DFT results

## Sb2SeTe2, sheet, -0.75% uniaxial strain along a shortest lattice vector
PBE0@PBE results
remark: doubtful
ionization energy: 5.4 eV

## Pt8Ni3Co (Pm-3m)
LAK results
mean density of states in a window of roughly ±0.4 eV centred on E_F: 0.649 states/eV per atom
spin polarization near the Fermi level: -59.65 %
largest local spin magnetic moment μ_spin: 2.455 Bohr magnetons

## Al3In2As5 (R3m)
DFT (LDA) results
unit cell dimension a: 4.095 Å
lattice parameter c: 50.23 Å
crystallographic density D_x: 4.680 g/cm^3
average nearest-neighbour interatomic distance: 2.479 Å
d_min(Al–first shell): 2.427 Å
longest center-to-vertex distance in the Al coordination polyhedron: 2.484 Å

## NaMgF3 (Pnma)
DFT-PBEsol results
unit cell dimension a: 5.495 Å
cell length b: 7.654 Å
lattice parameter c: 5.348 Å
crystallographic density D_x: 3.079 g/cm^3
average nearest-neighbour interatomic distance: 2.044 Å
d_min(Na–first shell): 2.289 Å
lab value: a = 5.486, b = 7.66, c = 5.354 Å (250 K, diffraction, on the paper's own axes), density = 3.03 g/cm³ (neighborite)

## Y4InN5 (R-3m)
DFT-r2SCAN results
calculated VBM–CBM gap: 1.1 eV

## MgInAlO4 (R3m), at 3 GPa
DFT-PBEsol results
hole eff. mass (directional harmonic avg.): 2.474 m0

## Li6SbPTe8 (Amm2)
DFT-HSE06 results
calculated lowest direct band-gap energy E_dir: 0.384 eV

## Sn2Pb4S4TeSe (Amm2)
HSEsol results
calculated VBM–CBM gap: 1.2 eV

## WNb3Si4 (Pm)
DFT-r2SCAN results
remark: doubtful: it includes the strain energy of another functional's geometry
formation energy from the elements: -0.4 eV per atom

## Tl2Mn2O5 (Cmc21)
DFT-r2SCAN results
net magnetization: 0.0 μB per atom

## IrTi7Si8 (Pm)
MACE-MPA-0 (machine-learned potential) results
isotropic shear modulus μ (Hill approximation): 72.33 GPa
Hill Young's modulus E_H: 186.0 GPa
ν (Hill average): 0.286
longitudinal wave speed c_L in a polycrystal: 6.702 km s⁻¹
polycrystalline transverse sound velocity: 3.670 km s⁻¹
Θ_D (elastic): 499.2 K

## CrCuAsCl (R3m)
DFT-PBE results
net magnetization: 0.8 μB per atom